{"formula": "ordered Ga0.5Al0.5Sb", "sg": "Pmn2_1", "xc": "evGW0@r²SCAN", "computed minimum vertical band gap [eV]": 1.188}
{"formula": "NaTaOCl4", "sg": "C2/m", "case": "two-dimensional (2D) nanosheet, 2-layer-thick film", "xc": "HSE06+D3", "remark": "doubtful: the cells may differ in a second way, such as a distortion that only some of them made, so their differences needn't come from the stated change", "computed minimum vertical band gap [eV]": 4.403}
{"formula": "(010)-oriented AuGaTe3 surface", "sg": "P-1", "case": "d_slab = 12.8 Å", "xc": "HISS", "computed minimum vertical band gap [eV]": 0.513}
{"formula": "ordered Rb0.5K0.5BiO2", "sg": "C2", "xc": "LDA", "computed minimum vertical band gap [eV]": 1.919}
{"formula": "Ca2SiO4", "sg": "C2/c", "case": "(001) surface, 8.9 Å film", "xc": "HSE06", "computed minimum vertical band gap [eV]": 5.453}
{"formula": "(110)-oriented Cs2RbGaF6 surface", "sg": "Fm-3m", "case": "d_slab = 12.9 Å", "xc": "r2SCAN", "computed minimum vertical band gap [eV]": 6.157}
{"formula": "(100)-oriented Cs3AgF4 surface", "sg": "Immm", "case": "d_slab = 8.1 Å", "xc": "WC", "computed minimum vertical band gap [eV]": 2.246}
{"formula": "Ra2TeH2", "case": "slab model of the (101) surface, approximately 8 Å thick, indexed in the unit cell of the ordered structure", "xc": "HSE06", "computed minimum vertical band gap [eV]": 2.267}
{"formula": "Ga2NP", "sg": "Pmc21", "case": "(110) surface, 6.1 Å film", "xc": "LDA", "computed minimum vertical band gap [eV]": 1.925}
{"formula": "(010)-oriented ordered PbSnSe0.5Te1.5 surface", "sg": "C2/m", "case": "d_slab = 4.4 Å", "xc": "HSE06", "computed minimum vertical band gap [eV]": 1.496}
{"formula": "ordered GeS0.25Se0.5Te0.25", "sg": "Pm", "case": "two-dimensional (2D) nanosheet, thickness 1 layer", "xc": "evGW0@r²SCAN", "computed minimum vertical band gap [eV]": 2.510}
{"formula": "LiMgN", "sg": "F-43m", "case": "(110) surface, 3.5 Å film", "xc": "WC", "computed minimum vertical band gap [eV]": 1.243, "experiment": "bulk LiMgN (alloy, Fm-3m): band gap 3.3 eV"}